Computed values

formula & symmetry & case & method & result & experiment \\
\hline
TiZr2Sr4O8Se2 (010) & Pc & - & r²SCAN & surface formation energy 0.8 J/m2 & - \\
TiGe2NbO6 & P1 & - & r²SCAN & shear modulus 24 GPa; E 58 GPa & - \\
AlGa2InO6 & C2/m & - & PBEsol & average volume per atom 11 Å³ per atom & - \\
La2RbTe3 (0001) & P63/mmc & - & r²SCAN+rVV10 & surface formation energy 0.5 J/m2 & - \\
Hf2MgLiB5 & P-3m1 & - & r²SCAN & shear modulus 72 GPa; E 172 GPa & - \\
GaDy3O6 & Cmc21 & - & r²SCAN & average volume per atom 13 Å³ per atom & volume 13.43 Å³/atom (diffraction) \\
ScYLa2O6 (21-1) & P21/c & - & r²SCAN & surface formation energy 1.1 J/m2 & - \\
Hg10GeTcSe4S8 (11-1) & P1 & - & r²SCAN+rVV10 & surface formation energy 0.3 J/m2 & - \\
Mn8Ca3SrO16 & Pm & - & r²SCAN+U, at 300 K with vibrations & vibrationally corrected r²SCAN+U equilibrium volume at 300 K 11.20 Å³ per atom & - \\
Pb4MgSe5 & C2/m & - & r²SCAN+rVV10 & D_calc 7.60 g/cc; decomposition energy (negative if stable) 29 meV per atom; atomization energy per atom 3.57 eV per atom & - \\
Au2Rh3Th & P-3m1 & - & r²SCAN & D_calc 14.84 g/cc; decomposition energy (negative if stable) 64 meV per atom; atomization energy per atom 5.33 eV per atom; N(EF) 0.59 per eV per atom & - \\
Au2BaO4 & I41/a & start: r²SCAN & GW (G₀W₀@r²SCAN) & calculated band-gap energy 3.2 eV & - \\
CaNi4Zn8 & I4/mmm & - & r²SCAN & net magnetization 0.0 μB per atom & - \\
ReAg3O4Se & P213 & - & HSE06 & calculated lowest direct bandgap 2.02 eV; calculated Eg (with SOC) 1.90 eV & - \\
Hf2ON2 (110) & Pnma & - & r²SCAN & surface formation energy 1.0 J/m2 & - \\
AgTlO2 & R-3m & elements: metals & r²SCAN & lowest E_f (antisite pair) 1.56 eV & - \\
PbZr5ThBa & Cmcm & - & PBEsol & E_form -0.1 eV per atom & - \\
Ba12H5I12F7 & P222 & - & HSE06 & E_form -2.4 eV per atom & - \\
SnPa2O6 & P-1 & - & r²SCAN & net magnetization 0.0 μB per atom & - \\
Al3BaLiN4 & P-1 & - & r²SCAN & shear modulus 98 GPa; E 236 GPa & - \\
Mo6MgCaS8 & P-1 & - & r²SCAN+rVV10 & E_form -1.1 eV per atom & - \\
SiSBr2 & C2/c & - & HSEsol & average volume per atom 33 Å³ per atom & - \\
SnPdK2S4 & I4/mcm & - & r²SCAN+rVV10 & E_form -0.9 eV per atom & - \\
NiHfSi & Pnma & - & r²SCAN & E_form -0.9 eV per atom & - \\